[PET-OMat-S (machine-learned potential)] La-Cu-Al-Ga compound La2Cu2AlGa5 (No. 38): V/N = 19.5 A^3/atom
[r2SCAN meta-GGA] Lu2CN2O2 (No. 194) (remark: doubtful: the cell is unstable against strain in DFT): elastic stiffness c11 = 196.2 GPa, elastic stiffness c12 = 98.52 GPa, elastic stiffness c13 = 97.39 GPa, elastic stiffness c33 = 269.8 GPa, elastic stiffness c44 = -7.12 GPa
[r²SCAN+rVV10] Sb3S4 (No. 166) (remark: without LO-TO splitting): highest-frequency Γ mode without LO–TO splitting = 251 1/cm
[DFT (PBEsol)] CoPtPd2Si5 (cobalt platinum palladium silicide) (No. 156), +1.5% strain applied along the [0001] axis: average DOS within approximately ±0.2 eV of the Fermi level = 0.372 states/eV per atom, E_strained − E_unstrained = 1.138 meV per atom, uniaxial stress σ (positive in tension) = 1.728 GPa
[PET-OMat-S (machine-learned potential)] Co3Ga2Ge2 (cobalt gallium germanide) (No. 166): bulk modulus B0 = 152 GPa
[LC-ωPBE] PbTiAs2O8 (No. 12), +4.5% (010) biaxial strain: calculated band-gap energy = 9.73 eV
[optB88-vdW] Y6ScInN8 (C2/m), +2% biaxial strain in the (001) plane: calculated band-gap energy = 0.53 eV
[HISS] La2AsSe (No. 69): calculated band-gap energy = 0.00 eV
[DFT (PBEsol)] InSb2Al2P5 (C2221): V/N = 24.9 A^3/atom
[mBJ] InBiV2O8 (I-4): directionally averaged hole effective mass (harmonic mean) = 3.089 mₑ
[PBEsol+DMFT] FeTi2Te4 (iron titanium telluride) (No. 12): largest lasting magnetic moment of any d shell in the paramagnetic regime = 1.385 Bohr magnetons, largest instantaneous d-shell magnetic moment = 2.067 Bohr magnetons, quasi-particle mass in units of the bare band mass = 2.061
[r²SCAN+D3(BJ)] GaSCl (No. 11): V/N = 23.9 A^3/atom
[HSE06 hybrid DFT] Fe-Al-Ga compound Fe9Al2Ga (No. 12), C2/m-ordered (remark: doubtful: it includes the strain energy of another functional's geometry): ΔE vs. Immm order = -2.050 meV per atom
[AM05] Cu-Sn compound Cu3Sn (No. 139): V/N = 13.9 A^3/atom; vs expt.: Cu3Sn (Cmcm): volume 14.29 Å³/atom (293 K, diffraction)
[DFT (PBEsol)] Cs3RhF6 (C2/m), -2% uniaxial strain along [010]: V/N = 20.8 A^3/atom
[PET-OMAD-S (machine-learned potential)] Mg-Rh-Pt-Au compound Mg4Rh2PtAu (No. 166), +0.5% (0001) biaxial strain: V/N = 15.3 A^3/atom
[MS-PBEl] Sr-Hg-Sn compound SrHgSn2 (No. 63) (remark: doubtful: it includes the strain energy of another functional's geometry): formation energy = -0.45 eV/atom
[r2SCAN meta-GGA] InGaN2 (P-3m1), on the lattice of InAlN2: directionally averaged hole effective mass (harmonic mean) = 0.616 mₑ
[DFT-LDA] Co2Pd2GeSi (No. 99) (remark: doubtful): formation energy = -0.19 eV/atom
[DFT (PBEsol)] Mn-Fe-Co compound MnFe3Co3 (No. 42): net magnetization = 1.98 μ_B/atom
[CAM-B3LYP+SOC] C4H6N2Te2Ge (No. 59), P = 4 GPa: calculated band-gap energy = 5.51 eV
[DFT-LDA] ZnInSbSe (No. 160) (remark: doubtful: it includes the strain energy of another functional's geometry): formation energy = -0.24 eV/atom
[DFT (PBEsol)] CaSnTi2O6 (calcium tin titanium oxide) (No. 99) (remark: without LO-TO splitting): highest-frequency Γ mode without LO–TO splitting = 863 1/cm
[LAK] PtSbS (No. 198): average DOS within approximately ±0.4 eV of the Fermi level = 0.412 states/eV per atom